First-principles data

formula & space group & case & observed & theory & remark & result \\
\hline
CaSrTi2O6 & P4mm, no. 99 & +3% (001) biaxial strain & - & PBE & - & ε⊥ (normal to the (001) plane) -3.429 % \\
Ni2SSe & P-6m2 & at 1.5 GPa & - & PBEsol & - & change in cell volume -0.992 % \\
monoclinic Cr3Te4 & - & ferromagnetic & Cr3Te4 (C2/m): saturation moment per atom = 0.857 μB (approximate, printed per Cr atom) & PBEsol & - & magnetic moment per atom 1.4 μ_B/atom \\
Ca2ZrTiO6 & I4/m & - & - & PBE & doubtful & hole eff. mass (directional harmonic avg.) 0.752 m_0 \\
CrMoN2 & P3m1, no. 156 & - & - & LDA & doubtful: it includes the strain energy of another functional's geometry & ΔHf -0.9 eV per atom \\
Cd3ZnSe4 & Cm, no. 8 & biaxially strained by +2% in the (010) plane, cell otherwise fixed & - & Stillinger-Weber (force field) & - & energy difference ΔE with respect to the unstrained lattice 8.789 meV per atom; average in-plane stress (tensile positive) 2.584 GPa \\
InGaAl2O6 & R3, no. 146 & - & - & MACE-MPA-0 (machine-learned potential) & - & Hill-averaged shear modulus GH 98.41 GPa; polycrystalline Young's modulus (Hill) 252.2 GPa; elastic constant C11 364.6 GPa; elastic constant C12 155.1 GPa; elastic constant C13 102.9 GPa; elastic constant C33 297.5 GPa \\
ScIn2GaO6 & R3 & -1.2% biaxial strain in the (0001) plane & - & PBE & - & atomic volume 12 Å³/atom \\
β-MoGe2 & - & biaxially strained by +1% in the (001) plane, cell otherwise fixed & - & PBEsol & - & lowest zone-centre optic mode frequency (negative when imaginary) 184.1 cm^-1 \\
CdHg4S5 & I-4m2, no. 119 & +4.5% uniaxial strain parallel to [110] & - & PBE & - & energy difference ΔE with respect to the unstrained lattice 4.252 meV per atom; uniaxial stress (+ tensile, − compressive) 1.224 GPa \\
Ba3Mg2CdB3O9F3 & R3, no. 146 & - & - & SevenNet-0 (machine-learned potential) & - & lowest zone-centre optic mode frequency (negative when imaginary) 42.51 cm^-1 \\
Ba2CoSe2O6Cl2 & Pnnm, no. 58 & -1% uniaxial strain parallel to [010] & unstrained Ba2CoSe2O6Cl2 (Pnnm): volume = 17.72 Å³/atom (293 K, diffraction) & PBEsol & - & atomic volume 17 Å³/atom \\
ScInN2 & P4/mmm, no. 123 & - & - & PBEsol & - & theoretical Eg^dir 0.595 eV \\
Y4PSe3 & Pm-3m, no. 221 & - & - & PET-MAD-S 1.6 (machine-learned potential) & - & bulk modulus B0 74 GPa \\
CoNi3Si8 & Imma, no. 74 & - & - & r2SCAN & - & ΔHf -0.4 eV per atom \\
NbS2Cl2 & C2/m & -2.4% uniaxial strain along [001] & - & PBE+D3(BJ) & doubtful & hole eff. mass (directional harmonic avg.) 2.058 m_0 \\
CoPd3Cu2Sn6 & P-3m1, no. 164 & - & - & WC & - & electronic density of states near the Fermi level (within about 0.4 eV) 0.498 states/eV per atom \\
GaAs & - & - & band gap = 1.43 eV (zincblende) & r2SCAN+D3(BJ) & - & theoretical band gap 1.1 eV \\
cubic Rb2SnI6 & - & -1.2% (001) biaxial strain & unstrained Rb2SnI6 (Fm-3m): volume = 43.36 Å³/atom (diffraction) & PET-MAD-S 1.6 (machine-learned potential) & - & atomic volume 43 Å³/atom \\
anatase TiO2 & I41/amd & +1.5% biaxial strain in the (001) plane & unstrained TiO2 (anatase, I41/amd): static permittivity = 31 & PBE & - & static εr 118 \\
Al2NP & P3m1, no. 156 & -0.5% (0001) biaxial strain & - & LDA & - & atomic volume 14 Å³/atom \\
B4N3P & P-6m2, no. 187 & - & - & GFN1-xTB (tight binding) & doubtful: it relaxed to a cell whose proportions differ from the given one's by over 8% & lowest zone-centre optic mode frequency (negative when imaginary) -734.4 cm^-1 \\
zinc-blende GaBi & F-43m, no. 216 & -0.8% uniaxial strain parallel to [001] & - & WC & doubtful: the k-mesh, or the interpolation on it, may be too coarse & electronic density of states near the Fermi level (within about 0.2 eV) 0.117 states/eV per atom \\
VTaO4 & I-4m2, no. 119 & -2% (110) biaxial strain & - & PBE & - & magnetic moment per atom 0.3 μ_B/atom \\